Calculated properties

Calculations on TiTa<sub>6</sub>Nb<sub>2</sub> in P-3m1 with r2SCAN meta-GGA yield a lattice constant a of 4.650 Å, a lattice constant c of 8.624 Å, a density of 13.56 g/cm³ and a mean distance to the nearest neighbour of 2.826 Å.
With HSE06 hybrid DFT, we obtain for beryllium diphosphide in P2<sub>1</sub>/c (biaxial ε<sub>∥</sub> = +1%, (010) plane) a lattice constant a of 8.255 Å, a lattice constant b of 6.827 Å, a lattice constant c of 7.119 Å, a density of 2.406 g/cm³, a mean distance to the nearest neighbour of 2.155 Å and a shortest distance from Be to its first shell of neighbours of 2.138 Å. Measurements on unstrained BeP2 (phase not stated) find a density of 2.49 g/cm³.
Calculations on Sc<sub>8</sub>Fe<sub>3</sub>RuPd<sub>4</sub> in I4/mmm (under 12 GPa pressure) with r2SCAN meta-GGA yield a lattice constant a of 6.263 Å, a lattice constant c of 12.46 Å, a density of 7.163 g/cm³, a mean distance to the nearest neighbour of 2.668 Å, a shortest distance from Sc to its first shell of neighbours of 2.632 Å and a longest distance from Sc to its first shell of neighbours of 3.312 Å.
Calculations on PtCoO<sub>2</sub> in R-3m with r2SCAN meta-GGA yield a lattice constant a of 2.826 Å, a lattice constant c of 17.83 Å, a density of 11.56 g/cm³, a mean distance to the nearest neighbour of 1.924 Å, a shortest distance from O to its first shell of neighbours of 1.898 Å and a longest distance from O to its first shell of neighbours of 2.001 Å. In the lab, it shows a = 2.82, c = 17.8 Å (delafossite).
Calculations on MnRuBr<sub>6</sub> in C2/m (biaxial ε<sub>∥</sub> = -2.4%, (010) plane) with r2SCAN+rVV10 yield a lattice constant a of 6.278 Å, a lattice constant b of 11.40 Å, a lattice constant c of 6.255 Å, a density of 5.016 g/cm³, a mean distance to the nearest neighbour of 2.489 Å and a shortest distance from Br to its first shell of neighbours of 2.438 Å.
Calculations on AgCu2S2O10 in C2/m (at 5 GPa) with r2SCAN meta-GGA (remark: doubtful: a label or description may not fit the structure that was computed) yield a lattice constant a of 7.426 Å, a lattice constant b of 6.334 Å, a lattice constant c of 7.700 Å, a density of 4.616 g/cm³, a mean distance to the nearest neighbour of 1.561 Å and a shortest distance from Ag to its first shell of neighbours of 2.185 Å.
With r2SCAN meta-GGA, we obtain for LaY<sub>2</sub>B<sub>6</sub> in R-3m (biaxial ε<sub>∥</sub> = +1%, (0001) plane) a lattice constant a of 5.852 Å, a lattice constant c of 11.92 Å, a density of 5.379 g/cm³, a mean distance to the nearest neighbour of 2.132 Å, a shortest distance from Y to its first shell of neighbours of 2.758 Å and a longest distance from Y to its first shell of neighbours of 2.771 Å.
Calculations on Ni3Sn-type Ti<sub>3</sub>In with r2SCAN meta-GGA yield a lattice constant a of 5.903 Å, a lattice constant c of 4.774 Å, a density of 5.958 g/cm³, a mean distance to the nearest neighbour of 2.930 Å, a shortest distance from Ti to its first shell of neighbours of 2.926 Å and a longest distance from Ti to its first shell of neighbours of 2.970 Å. When it is measured, a = 5.92 Å (D0_19 (Ni3Sn type), 298 K, X-ray diffraction).
With r2SCAN meta-GGA, we obtain for ZrTi<sub>3</sub>B<sub>2</sub> in Cm a lattice constant a of 11.64 Å, a lattice constant b of 3.105 Å, a lattice constant c of 4.755 Å, a density of 5.064 g/cm³ and a mean distance to the nearest neighbour of 2.203 Å.
With GGA-PBEsol, we obtain for KLiTlSb in R3m a lattice constant a of 4.706 Å, a lattice constant c of 19.64 Å, a density of 4.920 g/cm³ and a mean distance to the nearest neighbour of 3.056 Å.
With r2SCAN+rVV10, we obtain for Sn<sub>2</sub>GeS<sub>6</sub> in R-3 (under 1 GPa pressure) a lattice constant a of 6.181 Å, a lattice constant c of 17.32 Å, a density of 4.367 g/cm³, a mean distance to the nearest neighbour of 2.453 Å, a shortest distance from Ge to its first shell of neighbours of 2.424 Å and a longest distance from Ge to its first shell of neighbours of 2.424 Å.
With r2SCAN meta-GGA, we obtain for YScTi<sub>4</sub>Co<sub>2</sub> in Pm (under 10 GPa pressure) a lattice constant a of 5.779 Å, a lattice constant b of 3.033 Å, a lattice constant c of 7.557 Å, a density of 5.650 g/cm³, a mean distance to the nearest neighbour of 2.439 Å and a shortest distance from Ti to its first shell of neighbours of 2.369 Å.
With r2SCAN meta-GGA, we obtain for HfNb<sub>6</sub>C<sub>2</sub>N<sub>5</sub> in Imm2 a lattice constant a of 3.153 Å, a lattice constant b of 4.421 Å, a lattice constant c of 22.22 Å, a density of 8.899 g/cm³, a mean distance to the nearest neighbour of 2.198 Å and a shortest distance from C to its first shell of neighbours of 2.185 Å.
With r2SCAN meta-GGA, we obtain for TiCo<sub>2</sub>IrSi<sub>5</sub> in P3m1 (biaxial ε<sub>∥</sub> = -0.5%, (0001) plane) a lattice constant a of 3.847 Å, a lattice constant c of 9.757 Å, a density of 6.616 g/cm³, a mean distance to the nearest neighbour of 2.330 Å, a shortest distance from Ti to its first shell of neighbours of 2.376 Å and a longest distance from Ti to its first shell of neighbours of 2.733 Å.
With r2SCAN+D3(BJ), we obtain for C<sub>14</sub>H<sub>8</sub>S<sub>6</sub> in P2<sub>1</sub>/c (under 2 GPa pressure) a lattice constant a of 7.352 Å, a lattice constant b of 5.795 Å, a lattice constant c of 30.64 Å, a density of 1.902 g/cm³, a mean distance to the nearest neighbour of 1.277 Å and a shortest distance from C to its first shell of neighbours of 1.074 Å. As measured, C14H8S6 (P21/c) has a = 7.829 Å (single crystal, 298.1 K, single-crystal X-ray diffraction, on the paper's own axes).
With r2SCAN+D3(BJ), we obtain for C5H6N2O5 in P-1 a lattice constant a of 5.803 Å, a lattice constant b of 6.638 Å, a lattice constant c of 9.409 Å, a density of 1.792 g/cm³, a mean distance to the nearest neighbour of 1.112 Å and a shortest distance from C to its first shell of neighbours of 1.078 Å. As measured, it has a = 5.899, b = 6.929, c = 9.592 Å (single crystal, 298 K, single-crystal X-ray diffraction, on the paper's own axes).
Calculations on ScRhIn<sub>5</sub> in P4/mmm with GGA-PBEsol yield a lattice constant a of 4.539 Å, a lattice constant c of 7.243 Å, a density of 8.035 g/cm³ and a mean distance to the nearest neighbour of 2.829 Å.
With HSE06 hybrid DFT, we obtain for BaAg<sub>2</sub>SiS<sub>3</sub>Se in Cm a lattice constant a of 8.226 Å, a lattice constant b of 9.608 Å, a lattice constant c of 6.330 Å, a density of 4.795 g/cm³ and a mean distance to the nearest neighbour of 2.401 Å.
Calculations on Ti<sub>4</sub>MoGeSi<sub>2</sub> in Imm2 (biaxial ε<sub>∥</sub> = -2.4%, (001) plane) with r2SCAN meta-GGA yield a lattice constant a of 3.592 Å, a lattice constant b of 4.158 Å, a lattice constant c of 15.78 Å, a density of 5.867 g/cm³, a mean distance to the nearest neighbour of 2.662 Å and a shortest distance from Si to its first shell of neighbours of 2.659 Å.
With HSE06+D3, we obtain for CdBi<sub>2</sub>S<sub>4</sub> in R-3m (under uniaxial strain of +0.75% in the [1-100] direction) a lattice constant a of 3.996 Å, a lattice constant c of 37.46 Å, a density of 6.363 g/cm³, a mean distance to the nearest neighbour of 2.709 Å, a shortest distance from S to its first shell of neighbours of 2.695 Å and a longest distance from S to its first shell of neighbours of 2.973 Å.
With r2SCAN meta-GGA, we obtain for Os<sub>2</sub>Sb<sub>2</sub>TeS in P-1 a lattice constant a of 6.384 Å, a lattice constant b of 6.477 Å, a lattice constant c of 6.519 Å, a density of 10.49 g/cm³, a mean distance to the nearest neighbour of 2.514 Å and a shortest distance from Os to its first shell of neighbours of 2.382 Å.
With r2SCAN+D3(BJ), we obtain for Li<sub>2</sub>IrBr<sub>2</sub>Cl<sub>4</sub> in P-1 (biaxial ε<sub>∥</sub> = +2%, (001) plane) a lattice constant a of 6.321 Å, a lattice constant b of 6.409 Å, a lattice constant c of 6.670 Å, a density of 4.246 g/cm³, a mean distance to the nearest neighbour of 2.403 Å and a shortest distance from Br to its first shell of neighbours of 2.459 Å.
Calculations on VMo<sub>2</sub>S<sub>4</sub> in C2/m with r2SCAN meta-GGA yield a lattice constant a of 12.94 Å, a lattice constant b of 3.260 Å, a lattice constant c of 5.989 Å, a density of 5.341 g/cm³, a mean distance to the nearest neighbour of 2.407 Å and a β of the conventional cell of 114.0 °.
With HSE06+D3, we obtain for Rn in Im-3m (under 6 GPa pressure) a lattice constant a of 4.429 Å, a density of 8.489 g/cm³, a mean distance to the nearest neighbour of 3.835 Å, a shortest distance from Rn to its first shell of neighbours of 3.835 Å, a longest distance from Rn to its first shell of neighbours of 3.835 Å and a change in volume of -43.50 %.